Computed values

formula & symmetry & measured & method & atomic volume [Å³ per atom] \\
\hline
Cs2 Sn1 Te3 & C2/m & - & HSE06 hybrid DFT & 51 \\
Al1 Ca1 Lu3 O9 Si1 & P2$_1$/c & - & r2SCAN meta-GGA & 13 \\
S3 Y2 & Immm & S3 Y2 (P21/m): volume = 23.57 Å³/atom (293 K, diffraction) & r2SCAN meta-GGA & 26 \\
AgPb2Zn2V3O12 & I41/acd & - & r2SCAN+U & 13 \\
Al1 B1 O3 & P6$_3$22 & Al1 B1 O3 (R-3c): volume = 7.91 Å³/atom (diffraction) & r2SCAN meta-GGA & 8 \\
Be2 Ni2 P1 & P3m1 & - & r2SCAN meta-GGA & 10 \\
In4 Ra1 Se7 & C2/c & - & r2SCAN meta-GGA & 34 \\
GeO2 & P-3m1 & GeO2 (P42/mnm): volume = 9.21 Å³/atom (diffraction) & r2SCAN+U & 11 \\